Computed values

CaF2 in Fm-3m (+1% uniaxial strain along [110]) was studied in r2SCAN+D4, where its volume equals 13 Å³ per atom. When unstrained CaF2 (Fm-3m) is measured, the volume is 13.59 Å³/atom (298 K, diffraction). Within LDA, gallium antimonate in #14 is found to have a calculated smallest direct gap of 1.173 eV. anti-CdI2-type dititanium oxide was studied in r2SCAN, where its density of states within about 0.2 eV of the Fermi level equals 0.324 states/eV per atom and its mean Fermi velocity equals 4.236 10⁵ m/s. ZnPd2Hf3 in #99 was studied in MACE-MPA-0 (machine-learned potential), where its elastic constant C44 equals 61.30 GPa, its Poisson's ratio (Hill average) equals 0.373, its longitudinal speed of sound in a polycrystal equals 3.789 km/s, its transverse speed of sound in a polycrystal equals 1.707 km/s and its elastic Debye temperature equals 217.5 K. InScSe3 in #11 was studied in PBEsol (remark: without LO-TO splitting), where its top optical phonon equals 283 cm⁻¹. Within SevenNet-0 (machine-learned potential), AlW3Zr2 in #166 is found to have a volume of 19 Å³ per atom. Within SevenNet-l3i5 (machine-learned potential), Al2CaGe2O8 in #147 is found to have a volume of 14 Å³ per atom. Al2GaBN4 in #82 (ε_biax = -1% in the (001) plane) was studied in HSE06, where its calculated smallest direct gap equals 4.387 eV. Within PBEsol, K2SiH6 in P-3m1 is found to have a lowest optical phonon at the zone centre (negative if imaginary) of 114.1 cm⁻¹, a mean electronic relative permittivity of 3.428, a long-wavelength refractive index (mean over directions) of 1.851 and a birefringence (extraordinary less ordinary index) of -0.067. AlInGa2N2As2 in Pm (+1.5% biaxial strain in the (001) plane) was studied in r2SCAN, where its lowest optical phonon at the zone centre (negative if imaginary) equals 81.37 cm⁻¹. Within PBEsol, TiFeF6 in #2 (constrained to the MnTiF6 lattice) is found to have a mean distance to the nearest neighbour of 1.900 Å and a mean distance from the Fe site to its 6 nearest neighbours of 2.006 Å. BiPdBaO6 in #149 was studied in SevenNet-0 (machine-learned potential), where its elastic constant C44 equals 30.39 GPa, its Poisson's ratio (Hill average) equals 0.334, its longitudinal speed of sound in a polycrystal equals 4.419 km/s, its transverse speed of sound in a polycrystal equals 2.204 km/s and its elastic Debye temperature equals 286.5 K.